Computed values

Formula & Symmetry & System & Functional & Remark & Highest-frequency Γ mode without LO–TO splitting [1/cm] & measured \\
\hline
V3Cu2 & I4/mmm & - & SevenNet-0 (machine-learned potential) & without LO-TO splitting & 260 & - \\
WC-type zirconium monosulfide & - & - & PET-MAD-S 1.6 (machine-learned potential) & without LO-TO splitting & 323 & - \\
AlB2PAs2 & Imm2, orthorhombic & - & r²SCAN & without LO-TO splitting & 703 & - \\
ordered AlP0.125As0.875 & R3m, rhombohedral & - & PET-OMat-S (machine-learned potential) & without LO-TO splitting & 430 & - \\
La2Te2S & R-3m, rhombohedral & - & vdW-DF2 & without LO-TO splitting & 198 & - \\
HfNb3Si2C6 & P3m1, trigonal & - & MACE-MPA-0 (machine-learned potential) & without LO-TO splitting & 561 & - \\
Rb2Cd2F4BrCl & I4mm, tetragonal & P = 2 GPa & r²SCAN & without LO-TO splitting & 419 & - \\
ordered In0.75Ga0.25P0.75As0.25 & Pm, monoclinic & biaxial ε_∥ = -0.75%, (001) plane & HSE06 & without LO-TO splitting & 355 & - \\
ordered Cd0.25Zn0.75S0.5Se0.5 & R3m, rhombohedral & - & r²SCAN & without LO-TO splitting & 323 & - \\
SiW & P4/nmm, tetragonal & - & PET-OMat-S (machine-learned potential) & without LO-TO splitting & 382 & - \\
Mo2Ru3Ni & P-6m2, hexagonal & - & PET-OMat-S (machine-learned potential) & without LO-TO splitting & 237 & - \\
MnP-type vanadium monosulfide & - & under +0.75% shear between [001] and [100] & PBEsol & without LO-TO splitting & 416 & - \\
ordered Sr0.5Ca0.5Ir2Ge2 & Cmmm, orthorhombic & under biaxial strain of +1.5% in the (001) plane, other dimensions fixed & r²SCAN & without LO-TO splitting & 246 & - \\
LaCu2Zn2 & I4/mmm & +3% biaxial strain in the (110) plane & PET-OMAD-S (machine-learned potential) & without LO-TO splitting & 178 & - \\
wolframite-type scandium tantalate & - & ε_[100] = +1%, uniaxial & r2SCAN+D3(BJ) & without LO-TO splitting & 834 & - \\
ZrAuCd4 & P6/mmm, hexagonal & using the ZrAuZn4 cell parameters & PET-OMAD-S (machine-learned potential) & without LO-TO splitting & 304 & - \\
ZrFe4Au & F-43m & -0.5% biaxial strain in the (001) plane & MACE-MPA-0 (machine-learned potential) & without LO-TO splitting & 222 & - \\
MgYCo4 & F-43m, cubic & - & HSE12s & doubtful; without LO-TO splitting & 307 & - \\
Hf3S4Te2 & C2/m, monoclinic & biaxial ε_∥ = +2%, (100) plane & r2SCAN+D3(BJ) & without LO-TO splitting & 320 & - \\
1T-vanadium disulfide & - & ε_[11-20] = +2.4%, uniaxial & r2SCAN+D3(BJ) & without LO-TO splitting & 387 & unstrained VS2 (P-3m1): highest zone-centre phonon 390 cm⁻¹ (powder, 5 K, far-infrared absorption in a CsI pellet) \\
HfTi2 & P6/mmm, hexagonal & - & HISS & without LO-TO splitting & 198 & - \\
berndtite (tin disulfide) & P-3m1, trigonal & biaxial ε_∥ = -1.5%, (0001) plane & rev-vdW-DF2 & without LO-TO splitting & 339 & unstrained SnS2 (P-3m1): highest zone-centre phonon 339 cm⁻¹ (single crystal, room-temperature far-infrared reflectivity) \\
Mo2Al & Cmcm, orthorhombic & - & HSE06 & without LO-TO splitting & 359 & - \\
BaPt2Zn2 & I4/mmm, tetragonal & P = 2 GPa & r²SCAN & without LO-TO splitting & 176 & - \\